Computed values

According to r2SCAN meta-GGA, Br4CsLi2Tl (I-42m) (remark: doubtful) has an effective mass of electrons of 0.78 mₑ.

At the r2SCAN meta-GGA level, Ag5Cu3 (Amm2) ([010] axis strained uniaxially by -0.8%) shows a density of electronic states g(E) within roughly 0.2 eV on either side of the Fermi level of 0.258 states/eV per atom and a uniaxial stress (+ tensile, − compressive) of -0.760 GPa.

At the r2SCAN meta-GGA level, In2Ru (P4/mmm) shows an incompressibility of 116 GPa.

According to DFT-LDA, Hf3Te2Se (R32) has a minimum optical phonon frequency ω_min at the Γ point (imaginary modes negative) of 92.95 cm-1.

At the rSCAN level, GeIn4Ti5 (P4/mmm) (remark: doubtful: it includes the strain energy of another functional's geometry) shows a formation enthalpy of -0.29 eV atom⁻¹.

At the r2SCAN meta-GGA level, InNi2 (Cmcm) shows a mass density of 9.498 g cm⁻³, a mean NN distance of 2.551 Å, an a-axis lattice constant of 3.569 Å, a b lattice parameter of 11.59 Å, a c of 3.927 Å and a smallest separation between any nickel atom and another atom of 2.549 Å.

According to SevenNet-l3i5 (machine-learned potential), CaGaAsO (P63mc) has an elastic constant C44 of 22.65 GPa, a Poisson's ratio (Hill) of 0.295, a longitudinal wave speed cL in a polycrystal of 4.543 km/s, a polycrystalline shear wave velocity of 2.448 km/s and a ΘD (elastic) of 303.9 K.

At the optB88-vdW level, NbSe5Te3W3 (P3m1) ([0001] axis strained uniaxially by +1.5%) shows a computed bandgap of 0.00 eV.

At the PBEsol+DMFT level, CuFeGa2Ir2Ti2 (P-4m2) ((001) in-plane biaxial strain of -1.5%) shows a computed bandgap of 0.00 eV.

According to optB88-vdW, Ag5Li3 (P4/mmm) ((110) in-plane biaxial strain of -0.5%) has a density of electronic states g(E) within roughly 0.2 eV on either side of the Fermi level of 0.352 states/eV per atom.

At the r2SCAN meta-GGA level, Al5As2Sb3 (R-3m) ([0001] axis strained uniaxially by +2%) shows a mean transverse strain ε_trans of -0.583 %.

According to PET-OMat-S (machine-learned potential), CsRb2ReO4 (I-4) has a minimum optical phonon frequency ω_min at the Γ point (imaginary modes negative) of 24.95 cm-1.

According to PET-OMat-S (machine-learned potential), HfSc2Zn3 (P4/mmm) (remark: without LO-TO splitting) has a highest optical phonon frequency at Γ of 210 cm-1.

At the DFT (PBEsol) level, Cu5Pb (C2/m) shows an atomic volume of 13.7 Å3/atom.

At the r2SCAN meta-GGA level, CaCoOS (Cmc21) shows an a-axis lattice constant of 3.745 Å, a b lattice parameter of 6.499 Å, a c of 10.96 Å, a mass density of 3.663 g cm⁻³ and a mean NN distance of 2.074 Å.

At the r2SCAN meta-GGA level, TaTi2 (P63/mmc) shows a density of electronic states g(E) within roughly 0.4 eV on either side of the Fermi level of 1.634 states/eV per atom.

At the r2SCAN+rVV10 level, CaH6LuNa (P-6) ((11-20) in-plane biaxial strain of -0.8%) (remark: doubtful) shows a hole eff. mass (directional harmonic avg.) of 1.687 mₑ.

At the r2SCAN meta-GGA level, face-centered cubic elemental tantalum shows an atomic volume of 18.7 Å3/atom. Experiment gives Ta (P-421m) a volume of 18.41 Å³/atom (diffraction).

According to M08-SO, CdMg2Te4Zn (I-42m) has a computed min. direct gap of 3.609 eV.

According to PET-MAD-S 1.6 (machine-learned potential), AsN2SeY4 (P2/m) has an incompressibility of 106 GPa.

At the DFT (PBEsol) level, Pb2SSnTe2 (C2/c) (remark: doubtful: it relaxed to a cell whose proportions differ from the given one's by over 8%) shows a ΔE relative to the Imm2 configuration of 0.997 meV/atom.

At the BLYP level, Ca2RuO4 (dicalcium ruthenate) (Cmce) (P = 8 GPa) shows a total magnetic moment per atom of 0.20 μ_B/atom.

At the HSE06 hybrid DFT level, Ag2CdGeS4 (I-42m) shows an atomic volume of 23.2 Å3/atom.

According to CAM-B3LYP, GaIn7S4Se4 (P3m1) ([0001] axis strained uniaxially by +1.5%) has a computed bandgap of 3.89 eV.

According to r2SCAN+rVV10, Ti2SnS3Se3 (P3m1) (-0.5% uniaxial strain along [1-100]) has an a-axis lattice constant of 3.557 Å, a c of 17.99 Å, a mass density of 4.597 g cm⁻³, a mean NN distance of 2.524 Å, a shortest Se–X distance (X in the first shell) of 2.551 Å and a largest Se–ligand distance in the first coordination shell of 2.583 Å.

At the rev-vdW-DF2 level, SnAs4Se7 (P-3m1) (remark: doubtful: the gap is so narrow that the bands may be crossed or inverted) shows a computed bandgap of 0.12 eV.

According to TASK, BrCa4HN2 (R-3m) has a computed min. direct gap of 3.478 eV.

According to PET-OMat-S (machine-learned potential), BaS5Sr4 (I4/mmm) has an elastic constant C44 of 23.84 GPa, a Poisson's ratio (Hill) of 0.232, a longitudinal wave speed cL in a polycrystal of 4.814 km/s, a polycrystalline shear wave velocity of 2.844 km/s and a ΘD (elastic) of 304.8 K.

According to PET-OMat-S+D3(BJ) (machine-learned potential), Ag3PS4 (silver orthothiophosphate) (Pmn21) ([010] axis strained uniaxially by -2.4%) has an atomic volume of 20.5 Å3/atom. Experiment gives unstrained Ag3PS4 (Pmn21) a volume of 21.32 Å³/atom (diffraction).

At the rVV10 level, Sb5Se2 (I4/mmm) shows a mass density of 5.971 g cm⁻³, a mean NN distance of 2.905 Å, an a-axis lattice constant of 4.208 Å, a c of 24.08 Å and a d_avg (Sb site to first-shell neighbours) of 3.705 Å.

According to r2SCAN+rVV10, CrF6Tl (R-3) ((0001) in-plane biaxial strain of +0.75%) has a total magnetic moment per atom of 0.38 μ_B/atom.

According to r2SCAN meta-GGA, Ga4O8Ti (C2/m) (P = 4 GPa) has a largest O–ligand distance in the first coordination shell of 2.051 Å and a dilatation ΔV/V of -2.349 %.